Computed values

1. Pb2ZrTiO6 (P4mm), biaxial ε∥ = -1%, (001) plane: AM05 harmonic mean of the directional hole effective masses 0.506 m_e
2. SnSSe (P63mc), on the lattice of MoSSe: PBE+D3(BJ) computed Eg 0.00 eV; vs experiment: SnSSe (alloy, P-3m1): band gap = 1.59 eV (nanostructure, diffuse reflectance)
3. LiGaS2 (P-3m1), biaxial ε∥ = -1.5%, (0001) plane: PBEsol a-axis lattice constant 3.462 angstrom, lattice parameter c 6.058 angstrom, mass density 3.717 g/cc, ⟨dNN⟩ 2.474 angstrom, shortest S nearest-neighbour distance 2.437 angstrom, d_max from S to its first coordination shell 2.582 angstrom; vs experiment: unstrained LiGaS2 (Pna21): density = 2.94 g/cm³ (calculated X-ray density)
4. In5P2AsN2 (Cm): r2SCAN mass density 5.685 g/cc, ⟨dNN⟩ 2.304 angstrom, a-axis lattice constant 20.56 angstrom, cell length b 3.932 angstrom, lattice parameter c 5.544 angstrom, β (conventional cell) 105.6 degrees